{"compound": "Ga2AlF9", "space_group": "P-3m1, trigonal", "method": "SevenNet-0 (machine-learned potential)", "atomic volume [Å3/atom]": 13.3}
{"compound": "InGaO3", "space_group": "Cm", "method": "SevenNet-0 (machine-learned potential)", "atomic volume [Å3/atom]": 12.7, "measured": "InGaO3 (P63/mmc): volume = 11.42 Å³/atom (diffraction)"}